Calculated properties

| crystal | space group | functional | V/N [Å^3/atom] | observed |
|---|---|---|---|---|
| Zr5Se4 | I4/m | r2SCAN meta-GGA | 22.2 | - |
| GeSe2 | P42/nmc | r²SCAN+rVV10 | 26.1 | - |
| Na2Ge2Se5 | Cmcm | r²SCAN+rVV10 | 27.2 | volume = 27.66 Å³/atom (diffraction) |
| ReCl3 | P21/m | r²SCAN+rVV10 | 25.2 | ReCl3 (R-3m): volume = 26.13 Å³/atom (diffraction) |
| In10Zn5MgLi2Te4Se18 | C2 | r²SCAN+rVV10 | 27.9 | - |
| dolomite CaMg(CO3)2 | R-3 | r2SCAN meta-GGA | 10.6 | volume = 10.69 Å³/atom (diffraction) |
| Ir2K6O9 | Cm | r2SCAN meta-GGA | 17.7 | - |
| LiGdHg7Cd7Te8Se8 | P1 | HSEsol | 31.0 | - |
| Ba4P2S | Cc | r²SCAN+rVV10 | 32.4 | - |
| Sc2GeO5 | Pnma | HSE06 hybrid DFT | 10.7 | Sc2GeO5 (C2/c): volume = 12.69 Å³/atom (diffraction) |
| MnTa4Si3 | I4/mcm | r2SCAN meta-GGA | 15.1 | - |
| Co8AgCa11Ge12O48 | C2 | r²SCAN+U | 11.7 | - |
| ZnNi5Co4 | Cmmm | r2SCAN meta-GGA | 10.8 | - |
| Bi2Gd4O9 | I4/m | r2SCAN meta-GGA | 17.5 | - |
| NbAsO5 | P-1 | r2SCAN meta-GGA | 10.6 | - |
| Ca2GeO4 | Fd-3m | r2SCAN meta-GGA | 12.9 | Ca2GeO4 (Pnma): volume = 14.46 Å³/atom (295 K, diffraction) |